Calculated properties

| Crystal | Symmetry | Case | experiment | Theory | Remark | Electron affinity [eV] |
|---|---|---|---|---|---|---|
| rock-salt PbTe | Fm-3m | (001) surface, 19.7 Å film | PbTe (Fm-3m): electron affinity = 4.6 eV (photoemission) | r2SCAN+rVV10 | - | 3.56 |
| NiAs2O6 | P-31m | (11-20) surface, 9.7 Å film | - | DFT (PBE) | - | 6.01 |
| rhombohedral BiSbSe3 | R3m | two-dimensional (2D) nanosheet, 2 monolayers | - | optB86b-vdW | doubtful | 5.21 |
| rhombohedral NaLuS2(11-20) surface | R-3m | slab thickness = 7.6 Å | - | DFT (LDA) | - | 2.91 |
| Ga2TeSe | - | two-dimensional (2D) nanosheet | - | PBE+D3(BJ) | doubtful | 4.35 |
| GaS | R-3m | sheet, 2 layers | - | rev-vdW-DF2 | - | 4.16 |
| rhombohedral GaGeTe | R-3m | two-dimensional (2D) nanosheet, 1L | - | PBE+D3(BJ) | - | 4.10 |
| rhombohedral Mg4CdS5(11-20) surface | R3m | slab thickness = 6.1 Å | - | revTPSS | - | 3.17 |